Simulation summary

Task: estimate the r2SCAN+D3(BJ) result for 2H-vanadium(IV) selenide.
Answer: density 5.669 g/cm³, mean distance to the nearest neighbour 2.488 Å, lattice constant a 3.327 Å, lattice constant c 12.76 Å and mean distance from the Se site to its 3 nearest neighbours 2.488 Å

Task: estimate the r2SCAN result for orthorhombic Y2PtCuAl4 (Amm2, #38).
Answer: formation energy -0.81 eV/atom

Q: What does SevenNet-l3i5 (machine-learned potential) give for monoclinic In3GaPSb3 (Pm, #6) ([001], [010] shear strain component = +3%)?
A: The energy relative to the unstrained cell is 1.573 meV/atom and the shear stress is 0.521 GPa.

Task: estimate the HISS result for AgZn2AlO4 (I-42m).
Answer: volume 12.0 Å³/atom

Task: estimate the PBEsol result for monoclinic GaAlAs2Sb4 (Cm, #8).
Answer: lowest optical phonon at the zone centre (negative if imaginary) 37.70 cm⁻¹

Task: estimate the PBEsol result for trigonal Nb4V3Mo2 (P-3m1, #164).
Answer: lowest optical phonon at the zone centre (negative if imaginary) 110.9 cm⁻¹

Q: What does PBEsol give for tetragonal Cs2YbCl4 (I4/mmm, #139) (-0.75% equibiaxial strain in (001)) (remark: doubtful)?
A: The lattice constant a is 5.228 Å, the shortest distance from Cl to its first shell of neighbours is 2.614 Å and the longest distance from Cl to its first shell of neighbours is 2.672 Å.

Task: estimate the HSE06 result for rhombohedral ZnIn2GeO6 (R3, #146).
Answer: theoretical band gap 3.24 eV

Task: estimate the PET-OMat-S (machine-learned potential) result for trigonal HfMo2C2N (P3m1, #156) (remark: doubtful: the cell is unstable against strain in DFT).
Answer: elastic constant C44 40.63 GPa, Poisson's ratio (Hill average) 0.385, longitudinal speed of sound in a polycrystal 5.478 km/s, transverse speed of sound in a polycrystal 2.366 km/s and elastic Debye temperature 356.3 K

Task: estimate the PBEsol+U result for high-cristobalite aluminium orthophosphate (remark: without LO-TO splitting).
Answer: highest zone-center phonon 1167 cm-1

Q: What does MACE-MPA-0 (machine-learned potential) give for orthorhombic Ca2AsSb2 (Immm, #71)?
A: The bulk modulus is 46 GPa.

Task: estimate the PET-OMat-S (machine-learned potential) result for InGa3As2Sb2 (R3m) (-3% biaxial strain in the (11-20) plane) (remark: without LO-TO splitting).
Answer: highest zone-center phonon 254 cm-1

Task: estimate the HSE06 result for zircon-type yttrium vanadate.
Answer: theoretical band gap 4.44 eV
Experiment gives YVO4 (I41/amd) a band gap of 3.8 eV (zircon, single crystal, optical absorption and reflectance).

Task: estimate the rev-vdW-DF2 result for rhombohedral YCuSe2 (R-3m, #166).
Answer: theoretical band gap 1.49 eV

Q: What does HSEsol give for orthorhombic Ti2NbPd (Cmmm, #65)?
A: The volume is 15.9 Å³/atom.

Task: estimate the AM05 result for tetragonal magnesium boronitride (P4/mmm, #123) (initial symmetry P4/mmm) (remark: doubtful: the gap is so narrow that the bands may be inverted).
Answer: hole mass (harmonic mean over directions) 1.032 m_e